- antipovite (Cu5O2(PO4)2): r2SCAN+U calculated electronic band gap 1.97 eV
- cubic MgMo2O4 (magnesium molybdenum oxide) (Fd-3m): hybrid DFT (HSE06) calculated electronic band gap 2.62 eV
- orthorhombic SbTeBr (Pnma): G0W0 with spin-orbit coupling calculated electronic band gap 1.46 eV
- tetragonal Rb3Ca2Cl7 (rubidium calcium chloride) (I4/mmm): hybrid DFT (HSE06) calculated electronic band gap 6.25 eV
- rhombohedral Cs2AgAlF6 (cesium silver aluminum fluoride) (R-3m): DFT (r2SCAN) calculated electronic band gap 4.07 eV
- tetragonal ZnGaAlTe4 (zinc gallium aluminum telluride) (I-4): hybrid DFT (HSE06) calculated electronic band gap 1.79 eV
- orthorhombic YNb2O5N (Pnma): hybrid DFT (HSE06) calculated electronic band gap 3.36 eV
- orthorhombic Ba3Ti2O7 (barium titanium oxide) (Fmm2): DFT (r2SCAN) calculated electronic band gap 2.78 eV
- tetragonal lead zirconate titanate 50/50 (P4mm): an optimally tuned hybrid with spin-orbit coupling calculated electronic band gap 3.43 eV
- Bi2SiO5 (Cmc21): G0W0 with spin-orbit coupling calculated electronic band gap 4.13 eV
- monoclinic digallium trisulfide (Cc): GW (G0W0@HSE06) calculated electronic band gap 3.60 eV; vs observed: band gap = 3.2 eV
- YS2 (C2/m): DFT (r2SCAN) calculated electronic band gap 2.21 eV
- triclinic Bi3SbO7 (P-1): r2SCAN+rVV10 calculated electronic band gap 2.74 eV; vs observed: band gap = 2.71 eV (powder, UV-vis diffuse reflectance)
- rhombohedral InGeSe3 (R-3): hybrid DFT (HSE06) calculated electronic band gap 1.41 eV
- triclinic Cu2InAlSe3S (P1): DFT (r2SCAN) calculated electronic band gap 0.80 eV
- Ga4V2O9 (P-3c1): hybrid DFT (HSE06) calculated electronic band gap 2.49 eV
- zircon-type lutetium vanadate: HSEsol calculated electronic band gap 4.58 eV; vs observed: band gap = 3.87 eV (luminescence excitation spectra)
- orthorhombic SrGa4Se7 (strontium gallium selenide) (Pmn21): hybrid DFT (HSE06) calculated electronic band gap 2.83 eV
- monoclinic boron diselenide (P21/c): HSE06+D3 calculated electronic band gap 2.58 eV
- monoclinic CoC6O2N6H8 (C2/m): hybrid DFT (HSE06) calculated electronic band gap 4.18 eV
- orthorhombic Ca4N2S (Cmcm): r2SCAN+rVV10 calculated electronic band gap 1.34 eV
- trigonal NdOsCl (neodymium osmium chloride) (P-3m1): hybrid DFT (HSE06) (remark: 4f levels left out) calculated electronic band gap 0.00 eV
- orthorhombic sodium tellurate(VI) (Pbcn): hybrid DFT (HSE06) calculated electronic band gap 3.89 eV
- monoclinic Mg2CdSe3 (magnesium cadmium selenide) (Cc): hybrid DFT (HSE06) calculated electronic band gap 2.85 eV
- SrLa2Sc2O7 (I4/mmm): hybrid DFT (HSE06) calculated electronic band gap 4.99 eV
- Tl2CoF4 (I4/mmm): DFT (r2SCAN) calculated electronic band gap 1.78 eV
- hexagonal dilithium peroxide: hybrid DFT (HSE06) calculated electronic band gap 4.69 eV; vs observed: optical gap = 3.0 eV (powder, 295 K, UV/Vis diffuse reflectance)
- monoclinic TeBrCl (P21/c): hybrid DFT (HSE06) calculated electronic band gap 1.71 eV
- orthorhombic Al2Te2Se (Imm2): DD-r2SCANH with spin-orbit coupling calculated electronic band gap 3.14 eV
- tetragonal Li2Ca2Ta3O10 (lithium calcium tantalum oxide) (I4/mmm): DFT (r2SCAN) calculated electronic band gap 0.00 eV
- cubic dicesium cerium hexachloride (Fm-3m): hybrid DFT (HSE06) calculated electronic band gap 3.36 eV
- CoNiGa2 (Fm-3m): DFT (r2SCAN) calculated electronic band gap 0.00 eV